First-principles data

When Ag2ZnSiSe4 (C2, monoclinic) (C2 order) is calculated with MACE-MPA-0+D3(BJ) (machine-learned potential), the volume is 23.8 Å3/atom.
When CoPtNi2Si4 (P21/m) (-0.8% biaxial strain in the (001) plane) is calculated with PBE, the volume is 12.8 Å3/atom.
We ran LDA on CoGeH3 (Cmcm, orthorhombic) and found that its volume is 8.0 Å3/atom.
As measured, FeRh (Pm-3m) has a volume of 13.41 Å³/atom (diffraction). We ran PBEsol on B2 FeRh and found that its volume is 13.2 Å3/atom.